Simulation summary

La2ZnO4 [Cmce], (100) surface; r2SCAN+rVV10; γ_surf 1.1 J/m2
HfSe2 (hafnium diselenide) [P-3m1, trigonal], As interstitial (As_{i}); r2SCAN+rVV10, against HSE06's band edges; donor level below the CBM 0.13 eV; acceptor CTL w.r.t. VBM 1.03 eV; depth of the defect's deepest level from the nearer band edge 0.36 eV
LaNi4Si (110) [Cmmm, orthorhombic], spin-unpolarized; DFT-r2SCAN; γ_surf 1.6 J/m2
MgFeTi4O10 [Amm2, orthorhombic]; r2SCAN+U; incompressibility 181 GPa
TlScS2 [P63/mmc, hexagonal]; DFT-HSE06; calculated lowest direct bandgap 2.69 eV; calculated band-gap energy (incl. SOC) 1.27 eV; vs expt.: band gap = 1.51 eV (optical)
BaSrTi2O6 (BST50) [P4/mmm, tetragonal]; DFT-HSE06; calculated band gap 3.3 eV; vs expt.: Ba0.5Sr0.5TiO3 (alloy, Pm-3m): optical gap = 3.2 eV (film, spin-coated at 8000 rpm on Si, annealed at 850 C, Tauc plot from reflectance)
Sm2Mn12P7 [P-6, hexagonal]; DFT-r2SCAN (remark: 4f moments left out); maximum magnetic moment on an individual atom 3.78 μB; saturation magnetization 0.00 T; Fermi-level spin polarization magnitude 0.00 %; magnetic energy difference ΔE = E_other − E_FM (lowest-energy other order) -104 meV per magnetic atom
Ni2GaSbO6 [R3]; DFT-r2SCAN; shear modulus of elasticity 93 GPa; Young modulus 243 GPa